First-principles data

Experiment gives Sn3Y (Pm-3m) a formation enthalpy of -209.2 kJ/mol, or -0.5421 eV/atom (calorimetry). Calculations on AuCu3-type Sn3Y with PBE yield a formation energy of -0.43 eV per atom.